## SrSnSe3 (P63mc)
r2SCAN+rVV10 results
calculated band gap: 0.00 eV

## Fe2PBi (P-6m2)
DFT-PBE results
unit cell dimension c: 6.651 Å
density: 9.260 g/cm3
average nearest-neighbor distance: 2.419 Å

## PbGeTi2O6 (I4mm), biaxial ε_∥ = -1%, (001) plane
PBE+rVV10L results
remark: doubtful
electron effective mass: 1.27 m_e

## MnFeCo6 (P4/mmm), biaxial ε_∥ = +1.6%, (110) plane
MEAM (force field) results
energy relative to the unstrained structure: 5.964 meV per atom
⟨σ_∥⟩ (tension positive): 5.237 GPa

## TaTiSi2 (Cmmm), on the lattice of ZrTiSi2
DFT (LDA) results
remark: doubtful
average Fermi velocity: 4.125 10⁵ m/s

## Pb3SnTe4 (P4/mmm), biaxial ε_∥ = +1.2%, (001) plane
AM05 results
electron effective mass: 0.12 m_e

## WSSe, two-dimensional (2D) nanosheet
MACE-MPA-0 (machine-learned potential) results
remark: without LO-TO splitting
maximum zone-center phonon frequency (no LO-TO splitting): 399 cm⁻¹

## Ge2Sb2Se5 (Cm)
DFT-r2SCAN results
average volume per atom: 27.0 A^3/atom

## Ta2VN3 (P-3m1), at 1.5 GPa
SevenNet-0 (machine-learned potential) results
remark: doubtful: it relaxed to a cell whose proportions differ from the given one's by over 8%
average volume per atom: 10.0 A^3/atom

## La3Si2N3O4 (I-4m2)
DFT-PBEsol results
average volume per atom: 11.6 A^3/atom

## tetragonal zircon BiVO4 (I41/amd), -2.4% biaxial strain in the (001) plane
DFT-PBE results
average volume per atom: 14.3 A^3/atom
measured: unstrained BiVO4 (I41/amd): volume = 14.63 Å³/atom (diffraction)

## ScNi2 (Fd-3m)
vdW-DF-C09 results
density of states within about 0.2 eV of the Fermi energy: 0.706 states/eV per atom

## FeGa3 (P42/mnm), +2% biaxial strain in the (001) plane, other dimensions held
DFT-PBE results
remark: doubtful
electron effective mass: 1.24 m_e

## VW2NbS8 (Pmm2), biaxial ε_∥ = +0.75%, (010) plane
PBE+D3(BJ) results
magnetic moment per atom: 0.02 μB per atom

## Pb2Si (Imm2), +1.5% uniaxial deformation along [100], cell otherwise fixed
DFT (LDA) results
density of states within about 0.2 eV of the Fermi energy: 0.212 states/eV per atom
energy relative to the unstrained structure: 1.401 meV per atom
uniaxial stress σ (positive in tension): 0.931 GPa

## Nb2AlC MAX phase (P63/mmc), at 3 GPa
DFT-PBE results
average volume per atom: 14.4 A^3/atom

## cubic PbZrO3 (Pm-3m)
DFT-PBE results
average volume per atom: 14.8 A^3/atom
measured: PbZrO3 (Pbam): volume = 14.25 Å³/atom (300 K, diffraction)

## rutile MnF2
DFT-PBEsol results
average volume per atom: 13.1 A^3/atom
measured: volume = 13.11 Å³/atom (diffraction)

## zinc-blende SiC
DFT-PBE results
remark: doubtful: it includes the strain energy of another functional's geometry
total energy with respect to the P3m1 structure: -550.6 meV per atom

## B2Te3 (R-3c)
rev-vdW-DF2 results
average volume per atom: 26.9 A^3/atom

## KNaCr2Se4 (C2/m), ferromagnetic (001) planes stacked antiferromagnetically
optB86b-vdW+U results
magnetic moment per atom: 0.00 μB per atom

## Ta5W5N12 (P321)
MACE-MPA-0 (machine-learned potential) results
lowest q = 0 optical phonon frequency ν_opt (minus sign if imaginary): 48.07 cm⁻¹

## Re2Zn (I4/mmm)
SCAN results
remark: doubtful: it includes the strain energy of another functional's geometry
E_form: 0.09 eV per atom

## α-MoSi2
DFT-PBEsol results
a-axis length: 3.189 Å
unit cell dimension c: 7.817 Å
density: 6.356 g/cm3
average nearest-neighbor distance: 2.585 Å
measured: a = 3.206, c = 7.845 Å (α, tetragonal), density = 6.26 g/cm³ (tetragonal, theoretical density)